{"compound": "molybdenum dinitride", "space_group": "P6_3/mmc", "system": "+1.6% [1-100] uniaxial strain", "method": "optB86b-vdW", "computed min. direct gap [eV]": 1.228}
{"compound": "BeZnSe2", "space_group": "P3m1", "method": "RS-DDH", "computed min. direct gap [eV]": 3.406}
{"compound": "Ba2BiNbO6", "space_group": "R-3", "method": "PBEsol", "computed min. direct gap [eV]": 2.083, "experiment": "Ba2BiNbO6 (double perovskite, R-3): smallest direct gap 3.24 eV (film, UV-vis transmission and reflection)"}
{"compound": "AlBN2", "space_group": "Pm", "method": "LMBJ", "computed min. direct gap [eV]": 4.233}
{"compound": "Rb2TeO2F4", "space_group": "I4/m", "system": "-0.8% uniaxial strain along [001]", "method": "MS-PBEl", "computed min. direct gap [eV]": 3.675}
{"compound": "RbKAlF5", "space_group": "Pmmm", "method": "AM05", "computed min. direct gap [eV]": 6.651}
{"compound": "MoCl6", "space_group": "P-31m", "system": "at 2 GPa", "method": "PBE0", "computed min. direct gap [eV]": 2.434}
{"compound": "AlB2N2P", "space_group": "I-4m2", "system": "+3% [110] uniaxial strain", "method": "HSE06", "computed min. direct gap [eV]": 2.246}